Calculated properties

Calculations on Ca₂VO₃ (space group C2/m) with HSE06 yield a calculated E_gap of 3.49 eV.

Calculations on Ca₇PbCu₁₆S₁₆ (space group P-3m1) with r²SCANh yield a calculated E_gap of 2.33 eV.

When SrSnO3 (Pnma) is measured, the band gap is 4.1 eV. Calculations on cubic SrSnO₃ with HSE06 yield a calculated E_gap of 3.21 eV.

With r2SCAN, we obtain for SrZr2N3 (space group Pnma) a calculated E_gap of 0.00 eV.

With HSE06, we obtain for alpha-Mg₂C₃ a calculated E_gap of 2.42 eV.

With HSE06, we obtain for ZnIn₄P₄S (space group R3m) a calculated E_gap of 1.34 eV.

Calculations on Bi4Si5CO18 (space group Pm) with HSE06 yield a calculated E_gap of 5.04 eV.

In experiments on AgInGeSe4 (tetragonal), the band gap is 1.58 eV. With G0W0 with spin-orbit coupling, we obtain for AgInGeSe4 (space group I-4) a calculated E_gap of 1.93 eV.

With r²SCANh, we obtain for MgZn2-type BaMg₂ a calculated E_gap of 0.00 eV.

With G0W0 with spin-orbit coupling, we obtain for anti-Ruddlesden–Popper Ca₄Bi₂O a calculated E_gap of 1.46 eV.

With HSEsol, we obtain for Y₇CdIn₈Te₁₆ (space group R-3m) a calculated E_gap of 0.00 eV.

As measured, CoAsS (Pca21) has a band gap of 0.75 eV (cobaltite, 298 K). Calculations on CoAsS (space group Pca21) with HSE06 yield a calculated E_gap of 1.76 eV.